{"formula": "tetragonal Ga₂InAs₂Sb", "sg": "I-4m2", "xc": "PET-OMAD-S (machine-learned potential)", "C44 [GPa]": 37.65, "νH": 0.278, "Vickers hardness (empirical model) [GPa]": 4.265, "longitudinal acoustic velocity (polycrystalline average) [km s⁻¹]": 4.086, "transverse sound velocity vt of the polycrystalline aggregate [km s⁻¹]": 2.265, "θD^el [K]": 252.2}
{"formula": "CsCl-type CaPd", "xc": "PBEsol", "C44 [GPa]": 30.20, "direction-averaged Drude plasma frequency [eV]": 4.749, "orientationally averaged ρλ figure of merit [10⁻¹⁶ Ω m²]": 16.35, "νH": 0.350, "longitudinal acoustic velocity (polycrystalline average) [km s⁻¹]": 3.947, "transverse sound velocity vt of the polycrystalline aggregate [km s⁻¹]": 1.896}
{"formula": "AlB2-type magnesium diboride", "experimental value": "Poisson's ratio 0.183 (ceramic, resonant ultrasound spectroscopy), Debye temperature 965 K (polycrystal, calorimetric)", "xc": "PET-OMAD-S (machine-learned potential)", "C44 [GPa]": 67.91, "νH": 0.185, "longitudinal acoustic velocity (polycrystalline average) [km s⁻¹]": 10.84, "transverse sound velocity vt of the polycrystalline aggregate [km s⁻¹]": 6.740, "θD^el [K]": 1045}
{"formula": "HfSiS4", "sg": "I41/amd", "xc": "MACE-MPA-0 (machine-learned potential)", "C44 [GPa]": 40.58, "νH": 0.333, "longitudinal acoustic velocity (polycrystalline average) [km s⁻¹]": 5.242, "transverse sound velocity vt of the polycrystalline aggregate [km s⁻¹]": 2.621, "θD^el [K]": 316.5}
{"formula": "wurtzite aluminium nitride", "case": "pressurized to 10 GPa", "experimental value": "AlN (P63mc) at ambient pressure: Poisson's ratio 0.25 (ceramic, 298 K), longitudinal speed of sound 10.4 km/s, Debye temperature 1150 K (298 K); AlN (wurtzite, P63mc) at ambient pressure: C44 120 GPa (300 K), transverse speed of sound 6333 m/s, or 6.333 km/s", "xc": "PET-OMAD-S (machine-learned potential)", "C44 [GPa]": 106.1, "νH": 0.287, "longitudinal acoustic velocity (polycrystalline average) [km s⁻¹]": 10.81, "transverse sound velocity vt of the polycrystalline aggregate [km s⁻¹]": 5.914, "θD^el [K]": 911.6}
{"formula": "scheelite hafnium germanate", "xc": "PET-OMAD-S (machine-learned potential)", "C44 [GPa]": 77.75, "νH": 0.318, "longitudinal acoustic velocity (polycrystalline average) [km s⁻¹]": 6.450, "transverse sound velocity vt of the polycrystalline aggregate [km s⁻¹]": 3.334, "θD^el [K]": 512.1}
{"formula": "rhombohedral AlTiC₂", "sg": "R-3m", "xc": "PET-OMat-S (machine-learned potential)", "C44 [GPa]": 78.11, "νH": 0.311, "longitudinal acoustic velocity (polycrystalline average) [km s⁻¹]": 8.969, "transverse sound velocity vt of the polycrystalline aggregate [km s⁻¹]": 4.696, "θD^el [K]": 725.5}
{"formula": "tetragonal ordered GaP₀.₅Sb₀.₅", "sg": "P-4m2", "xc": "PBEsol", "C44 [GPa]": 47.42, "νH": 0.251, "Vickers hardness (empirical model) [GPa]": 5.839, "longitudinal acoustic velocity (polycrystalline average) [km s⁻¹]": 4.801, "transverse sound velocity vt of the polycrystalline aggregate [km s⁻¹]": 2.769, "θD^el [K]": 317.1}
{"formula": "rhombohedral Al₂ScInN₄", "sg": "R-3m", "xc": "PET-MAD-S 1.6 (machine-learned potential)", "C44 [GPa]": 139.7, "νH": 0.226, "longitudinal acoustic velocity (polycrystalline average) [km s⁻¹]": 8.781, "transverse sound velocity vt of the polycrystalline aggregate [km s⁻¹]": 5.225, "θD^el [K]": 797.5}
{"formula": "B2 ScCd", "sg": "Pm-3m", "xc": "PBEsol", "C44 [GPa]": 63.30, "direction-averaged Drude plasma frequency [eV]": 4.165, "orientationally averaged ρλ figure of merit [10⁻¹⁶ Ω m²]": 11.27, "νH": 0.295, "longitudinal acoustic velocity (polycrystalline average) [km s⁻¹]": 4.484, "transverse sound velocity vt of the polycrystalline aggregate [km s⁻¹]": 2.418}
{"formula": "Heusler HfNi₂Al", "experimental value": "Debye temperature 287 K (Heusler)", "xc": "LDA", "C44 [GPa]": 50.64, "νH": 0.379, "longitudinal acoustic velocity (polycrystalline average) [km s⁻¹]": 5.022, "transverse sound velocity vt of the polycrystalline aggregate [km s⁻¹]": 2.218, "θD^el [K]": 315.0}
{"formula": "InCu2Sb", "sg": "P-6m2", "xc": "PET-OMat-S (machine-learned potential)", "C44 [GPa]": 41.08, "νH": 0.334, "longitudinal acoustic velocity (polycrystalline average) [km s⁻¹]": 3.926, "transverse sound velocity vt of the polycrystalline aggregate [km s⁻¹]": 1.959, "θD^el [K]": 244.7}
{"formula": "tetragonal AlNbRu₂", "sg": "P4/mmm", "xc": "MACE-MPA-0 (machine-learned potential)", "C44 [GPa]": 107.3, "νH": 0.304, "longitudinal acoustic velocity (polycrystalline average) [km s⁻¹]": 6.846, "transverse sound velocity vt of the polycrystalline aggregate [km s⁻¹]": 3.631, "θD^el [K]": 490.4}
{"formula": "α-germanium(II) telluride", "sg": "R3m", "case": "pressurized to 4.5 GPa", "experimental value": "GeTe (R3m) at ambient pressure: Poisson's ratio 0.27 (resonant ultrasound spectroscopy at room temperature), transverse speed of sound 1.8 km/s (polycrystal, resonant ultrasound spectroscopy); GeTe (rhombohedral, R3m) at ambient pressure: longitudinal speed of sound 3.384 km/s (ceramic, 300 K, ultrasonic flaw detector); GeTe (trigonal, distorted NaCl, R3m) at ambient pressure: Debye temperature 205 K (calorimetric, 3-D Debye fit to heat capacity, 50 K to room temperature)", "xc": "PBEsol", "C44 [GPa]": 73.57, "νH": 0.214, "longitudinal acoustic velocity (polycrystalline average) [km s⁻¹]": 4.384, "transverse sound velocity vt of the polycrystalline aggregate [km s⁻¹]": 2.643, "θD^el [K]": 300.9}
{"formula": "WGeSi", "sg": "P4/nmm", "xc": "PET-OMat-S (machine-learned potential)", "C44 [GPa]": 136.1, "νH": 0.206, "longitudinal acoustic velocity (polycrystalline average) [km s⁻¹]": 5.683, "transverse sound velocity vt of the polycrystalline aggregate [km s⁻¹]": 3.457, "θD^el [K]": 465.6}
{"formula": "tetragonal ScAl₂N₃", "sg": "I-4m2", "xc": "PET-OMat-S (machine-learned potential)", "C44 [GPa]": 87.46, "νH": 0.301, "longitudinal acoustic velocity (polycrystalline average) [km s⁻¹]": 9.098, "transverse sound velocity vt of the polycrystalline aggregate [km s⁻¹]": 4.856, "θD^el [K]": 707.1}
{"formula": "L12 LuAl₃", "xc": "PBEsol", "C44 [GPa]": 72.09, "νH": 0.181, "longitudinal acoustic velocity (polycrystalline average) [km s⁻¹]": 5.489, "transverse sound velocity vt of the polycrystalline aggregate [km s⁻¹]": 3.426, "θD^el [K]": 429.8}
{"formula": "trigonal AgCuAl", "sg": "P3m1", "xc": "PET-OMat-S (machine-learned potential)", "C44 [GPa]": 32.96, "νH": 0.364, "longitudinal acoustic velocity (polycrystalline average) [km s⁻¹]": 4.550, "transverse sound velocity vt of the polycrystalline aggregate [km s⁻¹]": 2.104, "θD^el [K]": 285.3}
{"formula": "YPd2Si2", "sg": "I4/mmm", "xc": "PET-OMAD-S (machine-learned potential)", "C44 [GPa]": 71.62, "νH": 0.326, "longitudinal acoustic velocity (polycrystalline average) [km s⁻¹]": 5.340, "transverse sound velocity vt of the polycrystalline aggregate [km s⁻¹]": 2.711, "θD^el [K]": 354.4}
{"formula": "Os", "sg": "P63/mmc", "case": "at 3 GPa", "experimental value": "Os (P63/mmc) at ambient pressure: C44 259.2 GPa (single crystal, 300 K), longitudinal speed of sound 5750 m/s (polycrystal, 293 K), Debye temperature 500 K (low-temperature value); Os (hcp, P63/mmc) at ambient pressure: transverse speed of sound 3340 m/s; Os (hexagonal, P63/mmc) at ambient pressure: Poisson's ratio 0.25 (293 K)", "xc": "PET-OMAD-S (machine-learned potential)", "C44 [GPa]": 215.6, "νH": 0.240, "longitudinal acoustic velocity (polycrystalline average) [km s⁻¹]": 5.576, "transverse sound velocity vt of the polycrystalline aggregate [km s⁻¹]": 3.259, "θD^el [K]": 449.0}
{"formula": "L21 TiAu₂In", "xc": "PBEsol", "C44 [GPa]": 69.38, "νH": 0.420}
{"formula": "tetragonal TiRhIrAl", "sg": "P4mm", "xc": "MACE-MPA-0 (machine-learned potential)", "remark": "doubtful: the cell is unstable against strain in DFT", "C44 [GPa]": 96.66, "νH": 0.393}
{"formula": "cubic KH (potassium hydride)", "sg": "Fm-3m", "xc": "PBE", "C44 [GPa]": 10.32, "νH": 0.194, "longitudinal acoustic velocity (polycrystalline average) [km s⁻¹]": 4.397, "transverse sound velocity vt of the polycrystalline aggregate [km s⁻¹]": 2.710, "θD^el [K]": 312.6}
{"formula": "tetragonal ordered Sn₀.₅Ge₀.₂₅Si₀.₂₅", "sg": "P-4m2", "xc": "PET-MAD-S 1.6 (machine-learned potential)", "C44 [GPa]": 31.61, "νH": 0.304, "Vickers hardness (empirical model) [GPa]": 3.663, "longitudinal acoustic velocity (polycrystalline average) [km s⁻¹]": 4.162, "transverse sound velocity vt of the polycrystalline aggregate [km s⁻¹]": 2.207, "θD^el [K]": 241.3}
{"formula": "fcc metallic silver", "experimental value": "C44 46.12 GPa (300 K, adiabatic), Poisson's ratio 0.38 (298 K), longitudinal speed of sound 3.6 km/s (approximate), transverse speed of sound 1.61 km/s (isotropic), Debye temperature 215 K (fcc)", "xc": "PBEsol", "C44 [GPa]": 53.89, "νH": 0.365, "longitudinal acoustic velocity (polycrystalline average) [km s⁻¹]": 3.942, "transverse sound velocity vt of the polycrystalline aggregate [km s⁻¹]": 1.816, "θD^el [K]": 238.3}
{"formula": "tetragonal CaZnSbF", "sg": "P4/nmm", "xc": "PBEsol", "C44 [GPa]": 5.53, "longitudinal acoustic velocity (polycrystalline average) [km s⁻¹]": 3.792}
{"formula": "tetragonal Hg₃STe₂", "sg": "I-4m2", "xc": "PET-OMAD-S (machine-learned potential)", "C44 [GPa]": 17.30, "νH": 0.375, "longitudinal acoustic velocity (polycrystalline average) [km s⁻¹]": 2.789, "transverse sound velocity vt of the polycrystalline aggregate [km s⁻¹]": 1.246, "θD^el [K]": 132.8}
{"formula": "TiTaWC3", "sg": "I4mm", "xc": "PET-OMat-S (machine-learned potential)", "C44 [GPa]": 143.9, "νH": 0.264, "longitudinal acoustic velocity (polycrystalline average) [km s⁻¹]": 6.882, "transverse sound velocity vt of the polycrystalline aggregate [km s⁻¹]": 3.896, "θD^el [K]": 586.1}
{"formula": "tetragonal ZrCO₄", "sg": "I4₁/amd", "xc": "PET-OMAD-S (machine-learned potential)", "C44 [GPa]": 130.6, "νH": 0.270, "longitudinal acoustic velocity (polycrystalline average) [km s⁻¹]": 8.627, "transverse sound velocity vt of the polycrystalline aggregate [km s⁻¹]": 4.845, "θD^el [K]": 763.3}
{"formula": "tetragonal Ti₂NbRu₃", "sg": "P4/mmm", "xc": "PET-OMAD-S (machine-learned potential)", "C44 [GPa]": 84.71, "νH": 0.324, "longitudinal acoustic velocity (polycrystalline average) [km s⁻¹]": 5.963, "transverse sound velocity vt of the polycrystalline aggregate [km s⁻¹]": 3.043, "θD^el [K]": 415.8}
{"formula": "AuGa2", "sg": "Fm-3m", "experimental value": "Debye temperature 196 K (fluorite)", "xc": "PBE", "C44 [GPa]": 21.59, "νH": 0.391, "longitudinal acoustic velocity (polycrystalline average) [km s⁻¹]": 3.085, "transverse sound velocity vt of the polycrystalline aggregate [km s⁻¹]": 1.304, "θD^el [K]": 161.7}
{"formula": "purple plague (gold dialuminide)", "experimental value": "Debye temperature 297 K (CaF2 type, calorimetric, from 1.4-4.2 K heat capacity, low-temperature calorimetry)", "xc": "PBEsol", "C44 [GPa]": 52.87, "νH": 0.339, "longitudinal acoustic velocity (polycrystalline average) [km s⁻¹]": 4.703, "transverse sound velocity vt of the polycrystalline aggregate [km s⁻¹]": 2.318, "θD^el [K]": 295.7}